Simulation summary

ScIn3O6 (R3)
functional: SevenNet-l3i5+D3(BJ) (machine-learned potential)
mean atomic volume: 12.7 Å^3/atom

BiScO3 (P4mm), at 4 GPa
functional: DFT-LDA
mean atomic volume: 13.2 Å^3/atom
expt.: BiScO3 (C2) at ambient pressure: volume 13.73 Å³/atom (diffraction)

RbNaSe (F-43m)
functional: SCAN
mean atomic volume: 35.6 Å^3/atom

Hf5NbN6 (C2/m), -1% uniaxial strain along [100]
functional: MACE-MPA-0 (machine-learned potential)
mean atomic volume: 11.5 Å^3/atom

InAuSb2 (C2/m)
functional: MACE-MPA-0 (machine-learned potential)
mean atomic volume: 26.0 Å^3/atom

CdSn5O6 (Pmm2), -3% biaxial strain parallel to (001)
functional: DFT-LDA
mean atomic volume: 15.9 Å^3/atom

TaMoC2 (P4/mmm), -2% uniaxial strain along [110]
functional: r2SCAN+D3(BJ)
mean atomic volume: 10.5 Å^3/atom

GeS2 (P6_222)
functional: PET-OMat-S (machine-learned potential)
mean atomic volume: 30.2 Å^3/atom
expt.: GeS2 (I-42d): volume 22.88 Å³/atom (diffraction)

SiC5 (P3m1)
functional: PET-MAD-S 1.6 (machine-learned potential)
mean atomic volume: 7.2 Å^3/atom

Mo2IrCu (Pmm2), under 2 GPa
functional: GGA-PBEsol
mean atomic volume: 13.9 Å^3/atom

LuYOsAg (F-43m)
functional: PET-MAD-S 1.6 (machine-learned potential)
mean atomic volume: 20.7 Å^3/atom

Sn2SrCaHf4O12 (I4/mmm)
functional: MACE-MPA-0 (machine-learned potential)
mean atomic volume: 14.3 Å^3/atom

3C-AlN
functional: r2SCAN+D3(BJ)
mean atomic volume: 10.4 Å^3/atom
expt.: AlN (P63mc): volume 10.43 Å³/atom (diffraction)

Ba4ScNbSe8 (C2/m)
functional: GGA-PBE
mean atomic volume: 31.1 Å^3/atom

Sn3Si2C (I-4m2)
functional: DFT-LDA
mean atomic volume: 22.4 Å^3/atom

TiNb5CN5 (P4mm)
functional: GGA-PBEsol
mean atomic volume: 10.4 Å^3/atom